Simulation summary

Compound  Symmetry  System  experiment  Theory  Remark  Result
KLiZnTe2(100)  I-4m2  4.3 Å thick film  -  HSE06  -  surface energy γ 0.2 J m⁻²
Ag5Cu(110)  P4/mmm  4.0 Å thick film  -  HISS  -  electron work function 4.4 eV
Cu7Zn2Ga2  Imm2  (010) surface, 16.2 Å film  -  PBEsol  -  electron work function 4.4 eV
Ti2NbGe2  P4/mbm  -  -  PBEsol  -  C33 223.7 GPa; C44 110.2 GPa; Poisson's ratio (Voigt–Reuss–Hill average) 0.244; longitudinal wave speed c_L in a polycrystal 6.431 km/s; polycrystalline transverse sound velocity 3.743 km/s; θ_D from elastic constants 492.8 K
As3Te4  C2/m  -  -  rVV10  -  mean density of states in a window of roughly ±0.4 eV centred on E_F 0.438 states/eV per atom
La6RuPt2Pd  R3  neutral H interstitial, 30-atom cell  -  HISS  -  mean density of states in a window of roughly ±0.4 eV centred on E_F 0.625 states/eV per atom
Ta2W3Mo2  C2/m  neutral Mo-on-Ta antisite defect, simulation box of 28 atoms  -  r2SCAN  doubtful: the result may have an error that comes from the set-up or the analysis  mean outward relaxation of the nearest neighbours around the defect -0.012 Å
Mn5PtC2  Immm  -  -  MACE-MPA-0 (machine-learned potential)  doubtful: the cell is unstable against strain in DFT  bulk modulus 205 GPa
BiS2  C2/m  I on the S site (site 4 of 4), substitution level 1/24  BiS2 (monoclinic high-pressure phase, C2/m): band gap 1.1 eV (powder, UV-Vis-NIR spectroscopy)  rVV10  -  calculated largest gap near E_F 0.370 eV; calculated occupied-unoccupied gap 0.370 eV
Pd2Cu3Ag2  Cm  -  -  PBEsol  -  calculated band gap 0.0 eV
ordered HfSe1.75Te0.25  P3m1  P on the Se site (site 4 of 7), substitution level 1/21  -  r2SCAN+D3(BJ)  -  substitution energy E_sub 2.2 eV
Ti4Rh4As3P  P-43m  -  -  r2SCAN  -  m_h* (harmonic average over directions) 0.546 m0; Voigt–Reuss–Hill shear modulus 62.49 GPa; Young's modulus (Voigt–Reuss–Hill average) 167.4 GPa; mixing energy relative to TiRhAs and TiRhP in the F-43m structure 3.399 meV atom⁻¹; Poisson's ratio (Voigt–Reuss–Hill average) 0.340; longitudinal wave speed c_L in a polycrystal 5.977 km/s
Fe7Ni2  P-3m1  Ag substituting for Ni, 1 in 8  -  r2SCAN  -  mean density of states in a window of roughly ±0.4 eV centred on E_F 0.709 states/eV per atom; DOS spin polarization near E_F -62.22 %; total spin magnetic moment of the cell 82.6 Bohr magnetons; maximum local spin moment 2.925 Bohr magnetons
Cu4Zn8Sn  C2/m  Cd substituting for Zn (14-fold site), 1 in 16  -  PBEsol  -  mean density of states in a window of roughly ±0.4 eV centred on E_F 0.294 states/eV per atom
Sr3Bi2O(110)  Cmcm  3.8 Å thick film  -  HSE06  -  electron work function 3.9 eV
CrIrGa2  Fm-3m  Ge on the Ga site, substitution level 1/16  -  PBEsol+DMFT  -  largest paramagnetic-state d-shell local moment at long times 3.182 Bohr magnetons; max. instantaneous d moment 3.482 Bohr magnetons